First-principles data

In experiments on Cs2SnI6 (Fm-3m), a = 11.534 Å (10 K, time-of-flight neutron powder diffraction).
Task: estimate the revPBE result for Cs2SnI6 double perovskite.
Answer: lattice parameter a 12.625 Å

When Li2CdGeS4 (Pmn21) is measured, a = 7.737, b = 6.85, c = 6.369 Å (296 K, diffraction, on the paper's own axes).
Task: estimate the optB88-vdW result for wurtzite-stannite Li2CdGeS4.
Answer: lattice parameter a 7.812 Å, cell length b 6.825 Å and lattice parameter c 6.425 Å

Measurements on BaZnOS (Cmcm) find a = 3.962, b = 12.854, c = 6.117 Å (240 K, diffraction, on the paper's own axes).
Task: estimate the HSE06+D3 result for BaZnOS in Cmcm.
Answer: lattice parameter a 3.911 Å, cell length b 12.679 Å and lattice parameter c 6.025 Å

In the lab, CeCoIn5 (P4/mmm) shows a = 4.601, c = 7.54 Å (diffraction).
Q: What does BLYP give for CeCoIn5 in P4/mmm?
A: The lattice parameter a is 4.760 Å and the lattice parameter c is 7.762 Å.

As measured, CrC6O6 (Pnma) has a = 11.474, b = 10.894, c = 6.189 Å (11 K, diffraction, on the paper's own axes).
Task: estimate the r2SCAN+D4 result for CrC6O6 in Pnma.
Answer: lattice parameter a 11.387 Å, cell length b 10.842 Å and lattice parameter c 6.154 Å

Experimentally, Al1 C3 Ta4 (P63/mmc) has a = 3.11, c = 24.1 Å (α, 413 MAX phase).
Task: estimate the BEEF-vdW result for Al1 C3 Ta4 in P63/mmc.
Answer: lattice parameter a 3.099 Å and lattice parameter c 24.718 Å

Experiment gives SrS (Fm-3m) a = 6.015 Å.
Q: What does HSE06 hybrid DFT give for rock-salt SrS in Fm-3m?
A: The lattice parameter a is 6.030 Å.

Experiment gives EuO (Fm-3m) a = 5.143 Å (fcc, 298 K).
Task: estimate the r2SCAN+D3 result for rocksalt EuO.
Answer: lattice parameter a 5.026 Å